Computed values

## Ru5Pt (P-6m2), (11-20) surface, 8.1 Å film
DFT-PBEsol results
surface energy per unit area: 3.54 J/m²

## LaMgSn (#69)
hybrid DFT (HSE06) results
density of states N(E) averaged over approximately EF ± 0.4 eV: 0.371 states/eV per atom
shear modulus (VRH average): 36.39 GPa
aggregate Young's modulus Y (VRH): 88.96 GPa
ν (Hill average): 0.222
longitudinal wave velocity of the polycrystalline aggregate: 4.339 km s⁻¹
transverse sound velocity vt of the polycrystalline aggregate: 2.593 km s⁻¹

## Al2GaLaPd(100) surface (#44), 8.6 Å slab
HSE12s+SOC results
theoretical VBM–CBM gap: 0.00 eV

## Ca4InSb(101) surface (#123), 8.6 Å slab
hybrid DFT (HSE06) results
theoretical minimum direct band gap: 0.461 eV

## Ga3Al2BAs6 (P1), Zn substituting for Al (site 1 of 2), 1 in 4
DFT (LDA) results
remark: doubtful: it includes the strain energy of another functional's geometry
substitution energy: 1.04 eV

## Mg2NiSi(11-20) surface (#194), 4.1 Å slab
MS-PBEl results
workfunction: 3.73 eV

## AlAs3BGa(010) surface (#8), 3.8 Å slab
HLE17 results
E_vac − E_VBM: 6.62 eV

## Lu2O5Ti(001) surface (#63), 5.1 Å slab
vdW-DF results
remark: doubtful: it includes the strain energy of another functional's geometry
surface energy per unit area: 1.44 J/m²

## Co3Fe3Ni (#160)
MEAM (force field) results
V/N: 11.4 Å³ per atom

## Al4GaInSe6 (#8)
rev-vdW-DF2 results
CBM effective mass: 0.26 m0

## Be2S3TeZn2 (#8)
DFT (LDA) results
remark: doubtful: it includes the strain energy of another functional's geometry
formation energy from the elements: -0.75 eV/atom

## GdMn2Si2 (I4/mmm)
DFT-PBEsol results
V/N: 15.3 Å³ per atom

## K2MoO2S2(001) surface (#15), 4.1 Å slab
hybrid DFT (HSE06) results
surface energy per unit area: 0.12 J/m²

## AsGe2Pd6 (#189)
DFT (r2SCAN) results
density of states N(E) averaged over approximately EF ± 0.2 eV: 0.187 states/eV per atom

## GaPdY2 (#11)
v2-sregTM results
density of states N(E) averaged over approximately EF ± 0.4 eV: 0.687 states/eV per atom

## Sn3Te10V2 (#12)
DFT-PBEsol results
formation energy from the elements: -0.18 eV/atom

## Cu3Ga6La2 (#157), neutral V_Ga (3-fold site), calculated in a cell of 33 atoms
r2SCAN+SOC results
density of states N(E) averaged over approximately EF ± 0.4 eV: 0.486 states/eV per atom

## HfMoN (#156), neutral V_Hf, 27-atom cell, chemical potentials of the pure elements
DFT (r2SCAN) results
defect formation enthalpy ΔHf: 3.53 eV

## CuFSSr(100) surface (#129), 5.8 Å slab
HISS results
theoretical VBM–CBM gap: 2.40 eV
experimental value: bulk CuFSSr (P4/nmm): band gap 3.1 eV

## As2K (#12)
DFT (r2SCAN) results
CBM effective mass: 0.19 m0

## CrNi2 (I4/mmm), (001) surface, 16.0 Å film
r2SCAN+rVV10 results
remark: doubtful: it includes the strain energy of another functional's geometry
surface energy per unit area: 2.80 J/m²

## Al8NiZr2 (#123), neutral Zr_i, calculated in a cell of 44 atoms
hybrid DFT (HSE06) results
density of states N(E) averaged over approximately EF ± 0.4 eV: 0.309 states/eV per atom

## FeIr4P3Y2 (#115), Ni_Fe, sublattice concentration 1/4
N12 results
remark: doubtful: it includes the strain energy of another functional's geometry
substitution energy: -0.18 eV

## LaRu (#194), neutral Xe_i, 32-atom cell, chemical potentials of the pure elements
DFT (r2SCAN) results
remark: doubtful
defect formation enthalpy ΔHf: 6.10 eV